Benchmark for Sr(NO3)2 (Pa-3)

Longitudinal speed of sound: calculated: DFT (r2SCAN) 4.31 km/s | measured: 4.04 km/s (298 K, Hill average of single-crystal elastic constants)
Young's modulus: calculated: DFT-PBE 28 GPa; SCAN 38.3 GPa; PBE0 30.2 GPa; DFT (LDA) 45.6 GPa; rev-vdW-DF2 35.8 GPa; vdW-DF-cx 35.8 GPa; hybrid DFT (HSE06) 29.8 GPa; DFT-PBEsol 35 GPa; r²SCAN0 36.5 GPa; optB86b-vdW 37.2 GPa; r²SCAN+rVV10 41 GPa; PBE+D3 32.4 GPa; DFT (r2SCAN) 37 GPa; HSEsol 35.8 GPa | measured: 30.9 GPa (293 K, Hill average of single-crystal elastic constants)
Formation energy: calculated: PBE0 -1.089 eV/atom; rev-vdW-DF2 -1.218 eV/atom; MS2 -1.086 eV/atom; r²SCANh -1.151 eV/atom; revPBE -0.962 eV/atom; DFT (r2SCAN) -1.171 eV/atom; revTPSS -1.063 eV/atom; DFT (LDA) -1.494 eV/atom; optB86b-vdW -1.245 eV/atom; DFT-PBE -1.107 eV/atom; vdW-DF-cx -1.22 eV/atom; r²SCAN0 -1.124 eV/atom; hybrid DFT (HSE06) -1.086 eV/atom; DFT-PBEsol -1.233 eV/atom | measured: -978.2 kJ/mol, or -1.126 eV/atom (formation enthalpy, 298 K); -988 kJ/mol, or -1.14 eV/atom (formation enthalpy, cubic); -978.6 kJ/mol, or -1.127 eV/atom (formation enthalpy, 298.15 K, National Bureau of Standards Technical Note 270 selected value)